r2SCAN+SOC gives NbTaP2 (Pmma, No. 51) a volume of 16.1 Å³/atom. DFT-r2SCAN predicts that a 2D sheet of Nb5S8 (+3.2% biaxial strain in its plane) has a work function of 6.12 eV. DFT-PBE gives MgHgW2O8 (P2) (remark: doubtful) a mean electron effective mass of 1.77 m_e. SevenNet-l3i5 (machine-learned potential) gives WSnS3Se (P3m1, No. 156) (remark: doubtful: it includes the strain energy of another functional's geometry) a formation energy of -0.34 eV/atom. DFT-PBE predicts that Al2Sc2YN5 (R3m, No. 160) (+0.75% biaxial strain in the (10-10) plane) has a lattice constant c of 38.67 Å, a density of 4.551 g/cm³, a mean distance to the nearest neighbour of 2.190 Å, a shortest distance from Sc to its first shell of neighbours of 2.236 Å, a longest distance from Sc to its first shell of neighbours of 2.257 Å and a strain normal to the (10-10) plane of -0.465 %. RPBE gives NaCl (remark: without LO-TO splitting) a highest zone-center phonon frequency of 132 cm-1. Measurements on NaCl (Fm-3m) find a highest zone-centre phonon of 164 cm⁻¹ (film, far-infrared transmission). rev-vdW-DF2 gives Fe (Fm-3m, No. 225) (remark: doubtful) an elastic constant C44 of 258.0 GPa, a Poisson's ratio (Hill average) of 0.245, a longitudinal speed of sound in a polycrystal of 7.707 km/s, a transverse speed of sound in a polycrystal of 4.478 km/s and an elastic Debye temperature of 684.2 K. Experimentally, Fe (Im-3m) has a Poisson's ratio of 0.293 (293 K, soft), a longitudinal speed of sound of 5.94 km/s (polycrystal), a transverse speed of sound of 3.22 km/s (soft iron) and a Debye temperature of 453 K (calorimetric, heat capacity Debye fit). PET-OMAD-S (machine-learned potential) gives AlGa3In2N6 (P3m1, No. 156) (remark: without LO-TO splitting) a highest zone-center phonon frequency of 741 cm-1. GFN1-xTB (tight binding) gives zinc blende SiGe a shear modulus (Hill average) of 39.31 GPa, a Young's modulus (Hill average) of 100.7 GPa, an elastic constant C11 of 114.7 GPa, an elastic constant C12 of 57.27 GPa and an elastic constant C44 of 48.52 GPa. DFT-PBE predicts that alpha-Si3N4 has a lattice constant a of 7.834 Å, a lattice constant c of 5.678 Å, a density of 3.087 g/cm³, a mean distance to the nearest neighbour of 1.745 Å, a shortest distance from N to its first shell of neighbours of 1.739 Å and a longest distance from N to its first shell of neighbours of 1.766 Å. In the lab, it shows a = 7.748, c = 5.618 Å (α, 298 K) and a density of 3.2 g/cm³ (α, 300 K). optB86b-vdW gives γ-CuBr (F-43m, No. 216) (+2% uniaxial strain along [111], other dimensions held) a lowest optical phonon at the zone centre (negative if imaginary) of 122.2 cm⁻¹. PBE+D3(BJ) gives AlB7N8 (Cm, No. 8) a shortest distance from N to its first shell of neighbours of 1.392 Å and a longest distance from N to its first shell of neighbours of 1.514 Å. DFT-PBEsol predicts that Ga2Al2SiO8 (C2/m) has a bulk modulus of 184 GPa. DFT-HSE06 predicts that AlInO3 (R3m, No. 160) has a theoretical smallest direct gap of 3.881 eV. PET-OMAD-S (machine-learned potential) predicts that Ga3InP4 (R3m, No. 160) has a volume of 21.4 Å³/atom. PET-OMat-S (machine-learned potential) gives GeSnSTe (P4/mmm, No. 123) a lowest optical phonon at the zone centre (negative if imaginary) of -165.6 cm⁻¹.